{"formula": "V2CO", "sg": "R-3m", "case": "+1% biaxial strain in the (0001) plane", "xc": "PBEsol", "volume [Å³/atom]": 9.2}
{"formula": "rhombohedral ordered Hg0.5Zn0.5Se", "sg": "R3m", "case": "biaxially strained by -1% in the (0001) plane", "xc": "PET-OMat-S (machine-learned potential)", "volume [Å³/atom]": 26.7}
{"formula": "trigonal ordered W0.5Mo0.5SeTe", "sg": "P3m1", "xc": "MACE-MPA-0+D3(BJ) (machine-learned potential)", "volume [Å³/atom]": 22.5}
{"formula": "NbPbSi2Ge4", "sg": "Pm", "xc": "SevenNet-l3i5 (machine-learned potential)", "volume [Å³/atom]": 21.7}
{"formula": "monoclinic ordered Sn0.25Ge0.375Si0.375", "sg": "Cm", "case": "+1.6% strain applied along the [001] axis", "xc": "r2SCAN+rVV10", "volume [Å³/atom]": 24.6}
{"formula": "orthorhombic TiSi (titanium monosilicide)", "sg": "Cmmm", "xc": "r2SCAN", "volume [Å³/atom]": 14.4}
{"formula": "PtSi4C4Sn", "sg": "R3m", "xc": "rev-vdW-DF2", "volume [Å³/atom]": 12.4}
{"formula": "monoclinic In2HgAs2Br2", "sg": "C2", "xc": "MACE-MPA-0 (machine-learned potential)", "remark": "doubtful: it relaxed to a cell whose proportions differ from the given one's by over 8%", "volume [Å³/atom]": 34.4}
{"formula": "wurtzite indium(III) nitride", "sg": "P6_3mc", "xc": "GFN1-xTB (tight binding)", "volume [Å³/atom]": 17.4, "measured": "volume = 15.39 Å³/atom (diffraction)"}
{"formula": "hexagonal SnCoMn", "sg": "P6_3/mmc", "xc": "SevenNet-0 (machine-learned potential)", "volume [Å³/atom]": 14.7}
{"formula": "B20 cobalt monogermanide", "sg": "P2_13", "xc": "PBE", "volume [Å³/atom]": 12.5}
{"formula": "CdPb6Se2Te5", "sg": "R3m", "xc": "PBE", "volume [Å³/atom]": 43.4}
{"formula": "cubic Co2Hf", "sg": "Fd-3m", "case": "at 3 GPa", "xc": "r2SCAN", "volume [Å³/atom]": 12.9, "measured": "Co2Hf (Fd-3m) at ambient pressure: volume = 13.68 Å³/atom (diffraction)"}
{"formula": "Heusler SnCo2Ti", "xc": "PBEsol", "volume [Å³/atom]": 13.5, "measured": "volume = 14.02 Å³/atom (diffraction)"}
{"formula": "orthorhombic Cd3CS", "sg": "Pmmm", "xc": "SevenNet-l3i5 (machine-learned potential)", "volume [Å³/atom]": 21.3}
{"formula": "cubic gallium(III) phosphide", "xc": "optB88-vdW", "volume [Å³/atom]": 21.0, "measured": "volume = 20.24 Å³/atom (diffraction)"}
{"formula": "monoclinic TiSiN2O", "sg": "Cc", "case": "biaxially strained by -1.2% in the (001) plane", "xc": "PBEsol", "volume [Å³/atom]": 13.9}
{"formula": "monoclinic Pd2Pt3Co5", "sg": "P2/m", "case": "non-spin-polarized", "xc": "PBEsol", "volume [Å³/atom]": 12.4}
{"formula": "Sn3PbSeS3", "sg": "P4/mmm", "xc": "SevenNet-l3i5 (machine-learned potential)", "volume [Å³/atom]": 26.2}
{"formula": "SbBP2", "sg": "R3m", "xc": "PET-OMat-S (machine-learned potential)", "volume [Å³/atom]": 19.7}
{"formula": "monoclinic Ti3SiO8", "sg": "C2/m", "case": "biaxially strained by +1% in the (001) plane", "xc": "PBEsol", "volume [Å³/atom]": 9.8}
{"formula": "wurtzite gallium antimonide", "sg": "P6_3mc", "xc": "WC", "volume [Å³/atom]": 29.0}
{"formula": "Cd5ZnO6", "sg": "P-3m1", "case": "+1.5% biaxial strain in the (0001) plane", "xc": "PBEsol+D3", "volume [Å³/atom]": 12.4}
{"formula": "WO3", "sg": "Pm-3m", "xc": "PBEsol", "volume [Å³/atom]": 13.8, "measured": "WO3 (P21/c): volume = 13.24 Å³/atom (diffraction)"}